First-principles data

a Pourbaix diagram (r2SCAN, with tabulated energies of ions and oxides) predicts that Bi3Ta12SbO36 in Cm (pH: 7) has a thermodynamic driving force for aqueous decomposition at pH 7 and a potential of 1.23 V of 0.05 eV/atom, a dissolved plus gaseous atom fraction on an O- and H-free basis (pH = 7, E = 1.23 V) of 0.00 % and a Pilling–Bedworth ratio for the O-containing solids formed at pH 7 and 1.23 V of 1.0.

a Pourbaix diagram (r2SCAN, with tabulated energies of ions and oxides) predicts that MnTaO4 in P-1 (pH: 7) has a thermodynamic driving force for aqueous decomposition at pH 7 and a potential of 1.23 V of 0.03 eV/atom, a dissolved plus gaseous atom fraction on an O- and H-free basis (pH = 7, E = 1.23 V) of 0.00 % and a Pilling–Bedworth ratio for the O-containing solids formed at pH 7 and 1.23 V of 1.1.

a Pourbaix diagram (r2SCAN, with tabulated energies of ions and oxides) gives Y2O2(O2) in C2/m (pH: 7) a thermodynamic driving force for aqueous decomposition at pH 7 and a potential of 1.23 V of 0.18 eV/atom, a dissolved plus gaseous atom fraction on an O- and H-free basis (pH = 7, E = 1.23 V) of 100 % and a Pilling–Bedworth ratio for the O-containing solids formed at pH 7 and 1.23 V of 0.0.

a Pourbaix diagram (r2SCAN, with tabulated energies of ions and oxides) predicts that KLuZnSe3 in Cmcm (pH: 7) has a thermodynamic driving force for aqueous decomposition at pH 7 and a potential of 1.23 V of 2.97 eV/atom, a dissolved plus gaseous atom fraction on an O- and H-free basis (pH = 7, E = 1.23 V) of 100 % and a Pilling–Bedworth ratio for the O-containing solids formed at pH 7 and 1.23 V of 0.0.

a Pourbaix diagram (r2SCAN, with tabulated energies of ions and oxides) gives NaBaGe in Cmcm (pH: 7) a thermodynamic driving force for aqueous decomposition at pH 7 and a potential of 1.23 V of 5.26 eV/atom, a dissolved plus gaseous atom fraction on an O- and H-free basis (pH = 7, E = 1.23 V) of 100 % and a Pilling–Bedworth ratio for the O-containing solids formed at pH 7 and 1.23 V of 0.0.

a Pourbaix diagram (r2SCAN, with tabulated energies of ions and oxides) predicts that Zr48CrSi15 in P1 (pH: 7) has a thermodynamic driving force for aqueous decomposition at pH 7 and a potential of 1.23 V of 9.80 eV/atom, a dissolved plus gaseous atom fraction on an O- and H-free basis (pH = 7, E = 1.23 V) of 2 % and a Pilling–Bedworth ratio for the O-containing solids formed at pH 7 and 1.23 V of 1.6.

a Pourbaix diagram (r2SCAN, with tabulated energies of ions and oxides) predicts that Rh2InGa in P4/mmm (pH: 7) has a thermodynamic driving force for aqueous decomposition at pH 7 and a potential of 1.23 V of 2.89 eV/atom, a dissolved plus gaseous atom fraction on an O- and H-free basis (pH = 7, E = 1.23 V) of 0.00 % and a Pilling–Bedworth ratio for the O-containing solids formed at pH 7 and 1.23 V of 2.5.

a Pourbaix diagram (r2SCAN, with tabulated energies of ions and oxides) predicts that BaMgO2 in P3121 (pH: 7) has a thermodynamic driving force for aqueous decomposition at pH 7 and a potential of 1.23 V of 0.85 eV/atom, a dissolved plus gaseous atom fraction on an O- and H-free basis (pH = 7, E = 1.23 V) of 100 % and a Pilling–Bedworth ratio for the O-containing solids formed at pH 7 and 1.23 V of 0.0.

a Pourbaix diagram predicts that BaCu in P6_3/mmc (pH: 7) has a thermodynamic driving force for aqueous decomposition at pH 7 and a potential of 1.23 V of 4.47 eV/atom, a dissolved plus gaseous atom fraction on an O- and H-free basis (pH = 7, E = 1.23 V) of 50 % and a Pilling–Bedworth ratio for the O-containing solids formed at pH 7 and 1.23 V of 0.3.

a Pourbaix diagram (r2SCAN+rVV10, with tabulated energies of ions and oxides) predicts that Ta2Te in P4/nmm (pH: 7) has a thermodynamic driving force for aqueous decomposition at pH 7 and a potential of 1.23 V of 7.53 eV/atom, a dissolved plus gaseous atom fraction on an O- and H-free basis (pH = 7, E = 1.23 V) of 33 % and a Pilling–Bedworth ratio for the O-containing solids formed at pH 7 and 1.23 V of 1.3.